BiCl2CuS (space group Cmcm) was studied in vdW-DF-cx, where its electron effective mass equals 0.43 m_e.
FeCuMn4O8 (space group F-43m) was studied in DFT (PBEsol) (remark: not the ground state), where its volume equals 9.6 Å³/atom.
HgLi2Pb (space group P63/mmc) was studied in r2SCAN meta-GGA (remark: doubtful), where its density of states within about 0.2 eV of the Fermi level equals 0.089 states/eV per atom.
Within HSE06@PBE, zinc telluride (space group P6422) ((0001)-plane biaxial strain: +1.5%) is found to have a computed smallest direct gap of 0.981 eV. Experiment gives unstrained ZnTe (F-43m) a band gap of 2.39 eV (2 K).
ordered Zr0.5Ti0.5O2 (space group P4/nbm) was studied in rev-vdW-DF2 (remark: doubtful), where its hole mass (harmonic mean over directions) equals 2.886 m_e.
ordered InP0.8Sb0.2 (space group I-4m2) (+2% uniaxial strain parallel to [100]) was studied in DFT (PBEsol), where its lattice constant c equals 29.64 Å, its density equals 4.984 g/cm³, its mean distance to the nearest neighbour equals 2.586 Å, its shortest distance from Sb to its first shell of neighbours equals 2.761 Å, its longest distance from Sb to its first shell of neighbours equals 2.767 Å and its mean transverse strain equals -0.567 %.
Within DFT (PBEsol), a two-dimensional crystal of HfSSe (-0.5% equibiaxial in-plane strain) is found to have a computed smallest direct gap of 1.517 eV.
Within DFT (PBEsol), ordered NiSi0.75Ge0.25 (space group Pm) (+3% uniaxial strain parallel to [100]) is found to have an energy relative to the unstrained cell of 5.101 meV/atom and a uniaxial stress, positive in tension of 3.062 GPa.
Within r2SCAN meta-GGA, Si6TaTiV (space group P2) ((100)-plane biaxial strain: +2%) is found to have a lattice constant a of 4.665 Å, a lattice constant b of 6.607 Å, a lattice constant c of 4.782 Å, a density of 5.848 g/cm³, a mean distance to the nearest neighbour of 2.556 Å and a shortest distance from Si to its first shell of neighbours of 2.528 Å.
Within AM05, BaBiNaO6Sn (space group F-43m) is found to have a volume of 14.3 Å³/atom.
Within LAK, Li2BrCl (space group Fd-3m) (remark: doubtful: it includes the strain energy of another functional's geometry) is found to have an energy relative to the P4/mmm order of -4.763 meV/atom.
Within DFT (PBE), Ge3Si7 (space group Imm2) (+1.5% biaxial strain in the (001) plane) is found to have an electron effective mass of 0.27 m_e.